First-principles data

DFT-LDA run on InGaPBi [Pmm2] (remark: without LO-TO splitting) finished: highest phonon wavenumber at q = 0 (without LO–TO splitting) = 299 cm-1
DFT (PBEsol) run on C, sheet, +1% uniaxial strain in its plane, at right angles to a shortest lattice vector (remark: without LO-TO splitting) finished: highest phonon wavenumber at q = 0 (without LO–TO splitting) = 1569 cm-1
PET-OMat-S (machine-learned potential) run on GeY2S4 [I-4m2, no. 119] (remark: without LO-TO splitting) finished: highest phonon wavenumber at q = 0 (without LO–TO splitting) = 263 cm-1
DFT (PBEsol) run on BiSbTe3, sheet (remark: without LO-TO splitting) finished: highest phonon wavenumber at q = 0 (without LO–TO splitting) = 171 cm-1
revPBE+D3(BJ) run on α-stannous oxide [P4/nmm, no. 129], (001)-plane biaxial strain: -0.8% (remark: without LO-TO splitting) finished: highest phonon wavenumber at q = 0 (without LO–TO splitting) = 534 cm-1
DFT (PBEsol) run on In4P2AsSb [P-4m2, no. 115] (remark: without LO-TO splitting) finished: highest phonon wavenumber at q = 0 (without LO–TO splitting) = 302 cm-1
WC run on SrBaF4 [P4/mmm] (remark: without LO-TO splitting) finished: highest phonon wavenumber at q = 0 (without LO–TO splitting) = 346 cm-1
DFT (PBE) run on GaAlPSb [P3m1, no. 156] (remark: without LO-TO splitting) finished: highest phonon wavenumber at q = 0 (without LO–TO splitting) = 412 cm-1
PET-OMAD-S (machine-learned potential) run on hexagonal cesium magnesium trichloride (remark: without LO-TO splitting) finished: highest phonon wavenumber at q = 0 (without LO–TO splitting) = 380 cm-1
MACE-MPA-0 (machine-learned potential) run on Mg2SSe [P4/mmm] (remark: without LO-TO splitting) finished: highest phonon wavenumber at q = 0 (without LO–TO splitting) = 254 cm-1
PET-OMAD-S (machine-learned potential) run on cubic strontium titanium oxide, ε_biax = +2.4% in the (110) plane, all other strains zero (remark: without LO-TO splitting) finished: highest phonon wavenumber at q = 0 (without LO–TO splitting) = 490 cm-1 [experimental value: unstrained SrTiO3 (cubic perovskite, Pm-3m): highest zone-centre phonon = 546.1 cm⁻¹ (single crystal, 300 K, FTIR reflectivity)]
DFT (PBE) run on CuPt-ordered In0.5Ga0.5Sb (remark: without LO-TO splitting) finished: highest phonon wavenumber at q = 0 (without LO–TO splitting) = 194 cm-1